In3Ga5P8 (space group P3m1); GFN1-xTB (tight binding); elastic stiffness c44 26.94 GPa; polycrystalline Poisson's ratio ν (Hill average) 0.296; empirically predicted hardness H_V 5.093 GPa; polycrystalline longitudinal sound velocity 5.303 km/s; polycrystalline shear wave velocity 2.856 km/s; elastic-constant Debye temperature T_D 330.9 K
trigonal MnCdPI (space group P3m1, trigonal); PET-OMat-S (machine-learned potential); elastic stiffness c44 1.66 GPa; polycrystalline Poisson's ratio ν (Hill average) 0.428
body-centered cubic molybdenum; DFT-PBEsol; elastic stiffness c44 107.3 GPa; unscreened plasma energy averaged over polarisation directions 8.824 eV; ρ × λ (directional average) 5.862 10⁻¹⁶ Ω m²; polycrystalline Poisson's ratio ν (Hill average) 0.305; polycrystalline longitudinal sound velocity 6.583 km/s; polycrystalline shear wave velocity 3.490 km/s; vs observed: C44 110 GPa (single crystal, 293 K, ultrasonic), plasma energy 5.78 eV (from infrared Drude fit, optical), Poisson's ratio 0.3 (bcc, 298 K), longitudinal speed of sound 6250 m/s (298 K), transverse speed of sound 3350 m/s (bcc); Mo (Im-3m): product of resistivity and mean free path 7.7 10⁻¹⁶ Ω m² (film, 295 K, by Fuchs' model, Fuchs-Sondheimer fit of resistivity against thickness)
trigonal VZr2CN2 (space group P3m1, trigonal); PET-OMat-S (machine-learned potential); elastic stiffness c44 159.7 GPa; polycrystalline Poisson's ratio ν (Hill average) 0.248; polycrystalline longitudinal sound velocity 8.045 km/s; polycrystalline shear wave velocity 4.659 km/s; elastic-constant Debye temperature T_D 687.3 K
α-stannous telluride; DFT-PBEsol; elastic stiffness c44 50.70 GPa; polycrystalline Poisson's ratio ν (Hill average) 0.231; polycrystalline longitudinal sound velocity 3.659 km/s; polycrystalline shear wave velocity 2.165 km/s; elastic-constant Debye temperature T_D 227.1 K; vs observed: SnTe (Fm-3m): Poisson's ratio 0.267 (isotropic average of measured elastic constants), longitudinal speed of sound 3.25 km/s (ultrasonic pulse echo), transverse speed of sound 1838 m/s, Debye temperature 130 K (approximate)
rhombohedral magnesium zinc tin oxide MgZnSn2O6 (space group R3, rhombohedral); SevenNet-l3i5 (machine-learned potential); elastic stiffness c44 41.70 GPa; polycrystalline Poisson's ratio ν (Hill average) 0.324; polycrystalline longitudinal sound velocity 6.037 km/s; polycrystalline shear wave velocity 3.083 km/s; elastic-constant Debye temperature T_D 451.3 K
V2RuNiSi2 (space group R3m); PET-OMat-S (machine-learned potential); elastic stiffness c44 59.23 GPa; polycrystalline Poisson's ratio ν (Hill average) 0.332; polycrystalline longitudinal sound velocity 6.356 km/s; polycrystalline shear wave velocity 3.189 km/s; elastic-constant Debye temperature T_D 435.6 K
rhombohedral Pb3Si3N8 (space group R3, rhombohedral); SevenNet-l3i5 (machine-learned potential); elastic stiffness c44 39.98 GPa; polycrystalline Poisson's ratio ν (Hill average) 0.378; polycrystalline longitudinal sound velocity 5.144 km/s; polycrystalline shear wave velocity 2.278 km/s; elastic-constant Debye temperature T_D 323.7 K
tetragonal cadmium aluminum thallium telluride CdAlTlTe4 (space group I-4, tetragonal); SevenNet-l3i5 (machine-learned potential); elastic stiffness c44 14.57 GPa; polycrystalline Poisson's ratio ν (Hill average) 0.286; polycrystalline longitudinal sound velocity 2.586 km/s; polycrystalline shear wave velocity 1.416 km/s; elastic-constant Debye temperature T_D 142.8 K
ω-elemental tantalum; DFT-r2SCAN; elastic stiffness c44 -4.40 GPa
LiSbS3 (space group R3c); PET-OMAD-S+D3(BJ) (machine-learned potential); elastic stiffness c44 34.06 GPa; polycrystalline Poisson's ratio ν (Hill average) 0.271; polycrystalline longitudinal sound velocity 4.840 km/s; polycrystalline shear wave velocity 2.714 km/s; elastic-constant Debye temperature T_D 337.2 K
antiperovskite Co3GaN; DFT-PBEsol; elastic stiffness c44 88.75 GPa; maximum local spin moment 0.797 Bohr magnetons; polycrystalline Poisson's ratio ν (Hill average) 0.306; polycrystalline longitudinal sound velocity 6.705 km/s; polycrystalline shear wave velocity 3.543 km/s; elastic-constant Debye temperature T_D 545.5 K
tetragonal intermetallic CaFeCoBi2 (space group I-4m2, tetragonal); PET-OMat-S (machine-learned potential); elastic stiffness c44 20.32 GPa
rhombohedral ruthenium molybdenum nitride RuMoN2 (space group R-3m, rhombohedral); PET-OMat-S (machine-learned potential); elastic stiffness c44 138.3 GPa; polycrystalline Poisson's ratio ν (Hill average) 0.350; polycrystalline longitudinal sound velocity 6.746 km/s; polycrystalline shear wave velocity 3.239 km/s; elastic-constant Debye temperature T_D 506.2 K
cubic intermetallic LiMgPdSn (space group F-43m, cubic); DFT-PBEsol; elastic stiffness c44 69.76 GPa; polycrystalline Poisson's ratio ν (Hill average) 0.286; polycrystalline longitudinal sound velocity 4.654 km/s; polycrystalline shear wave velocity 2.548 km/s; elastic-constant Debye temperature T_D 331.6 K
rhombohedral scandium indium aluminum oxide ScInAl2O6 (space group R3, rhombohedral); MACE-MPA-0 (machine-learned potential); elastic stiffness c44 86.52 GPa; polycrystalline Poisson's ratio ν (Hill average) 0.294; polycrystalline longitudinal sound velocity 7.973 km/s; polycrystalline shear wave velocity 4.306 km/s; elastic-constant Debye temperature T_D 652.4 K
NbVN2 (space group P-6); PET-OMat-S (machine-learned potential); elastic stiffness c44 197.4 GPa
hexagonal intermetallic ThPtPb (space group P-62m, hexagonal); PET-OMat-S (machine-learned potential); elastic stiffness c44 34.68 GPa; polycrystalline Poisson's ratio ν (Hill average) 0.349; polycrystalline longitudinal sound velocity 3.311 km/s; polycrystalline shear wave velocity 1.596 km/s; elastic-constant Debye temperature T_D 183.0 K
LaSc2S4Br (space group P4/mmm); PET-MAD-S 1.6 (machine-learned potential); elastic stiffness c44 7.24 GPa; polycrystalline Poisson's ratio ν (Hill average) 0.371; polycrystalline longitudinal sound velocity 4.939 km/s; polycrystalline shear wave velocity 2.236 km/s; elastic-constant Debye temperature T_D 242.3 K
tetragonal intermetallic MnCoPd3Cu3 (space group P-4m2, tetragonal); SevenNet-l3i5 (machine-learned potential); elastic stiffness c44 57.35 GPa; polycrystalline Poisson's ratio ν (Hill average) 0.360; polycrystalline longitudinal sound velocity 4.622 km/s; polycrystalline shear wave velocity 2.159 km/s; elastic-constant Debye temperature T_D 304.1 K
LaScP (space group I4/mmm); DFT-PBEsol; elastic stiffness c44 22.80 GPa; polycrystalline Poisson's ratio ν (Hill average) 0.323; polycrystalline longitudinal sound velocity 4.658 km/s; polycrystalline shear wave velocity 2.384 km/s; elastic-constant Debye temperature T_D 281.3 K
bcc vanadium metal; DFT-PBEsol; elastic stiffness c44 28.77 GPa; polycrystalline Poisson's ratio ν (Hill average) 0.401; polycrystalline longitudinal sound velocity 6.243 km/s; polycrystalline shear wave velocity 2.538 km/s; elastic-constant Debye temperature T_D 363.4 K; vs observed: C44 43.2 GPa (cubic, single crystal, 300 K), Poisson's ratio 0.36 (commercial-purity metal), longitudinal speed of sound 6000 m/s (bcc), transverse speed of sound 2774 m/s, or 2.774 km/s (293 K), Debye temperature 380 K (bcc, calorimetric)
ScHfSi (space group P63/mmc); MACE-MPA-0 (machine-learned potential); elastic stiffness c44 70.51 GPa; polycrystalline Poisson's ratio ν (Hill average) 0.292; polycrystalline longitudinal sound velocity 4.883 km/s; polycrystalline shear wave velocity 2.647 km/s; elastic-constant Debye temperature T_D 332.3 K
tetragonal ZrSiTe (zirconium silicon telluride) (space group P4/nmm, tetragonal); DFT (LDA); elastic stiffness c44 57.23 GPa; polycrystalline Poisson's ratio ν (Hill average) 0.194; polycrystalline longitudinal sound velocity 4.459 km/s; polycrystalline shear wave velocity 2.748 km/s; elastic-constant Debye temperature T_D 328.0 K
tetragonal iron cobalt gallium carbide Fe3Co3Ga2C (space group P4mm, tetragonal); PET-OMat-S (machine-learned potential); elastic stiffness c44 96.51 GPa
LaO (space group Fm-3m); DFT-r2SCAN; elastic stiffness c44 53.34 GPa; polycrystalline Poisson's ratio ν (Hill average) 0.284; polycrystalline longitudinal sound velocity 5.467 km/s; polycrystalline shear wave velocity 3.003 km/s; elastic-constant Debye temperature T_D 387.6 K; vs observed: Debye temperature 305 K (polycrystal, calorimetric, normal-state heat capacity)
trigonal PbOsPAs (space group P3m1, trigonal); DFT-PBE; elastic stiffness c44 -4.89 GPa
PtCuAl (space group P3m1); MACE-MPA-0 (machine-learned potential); elastic stiffness c44 55.00 GPa; polycrystalline Poisson's ratio ν (Hill average) 0.352; polycrystalline longitudinal sound velocity 4.387 km/s; polycrystalline shear wave velocity 2.095 km/s; elastic-constant Debye temperature T_D 288.8 K
trigonal ordered CdS0.5Te0.5 (space group P3m1, trigonal); DFT-PBEsol; elastic stiffness c44 11.86 GPa; polycrystalline Poisson's ratio ν (Hill average) 0.367; polycrystalline longitudinal sound velocity 3.514 km/s; polycrystalline shear wave velocity 1.609 km/s; elastic-constant Debye temperature T_D 175.1 K
rock-salt indium monoantimonide; DFT-r2SCAN; elastic stiffness c44 10.15 GPa
hexagonal cadmium zinc silicide CdZnSi (space group P-6m2, hexagonal); PET-MAD-S 1.6 (machine-learned potential); elastic stiffness c44 4.88 GPa
rhombohedral InBNAs (space group R3m, rhombohedral), in the unit cell of InBNP; DFT-PBEsol; elastic stiffness c44 37.08 GPa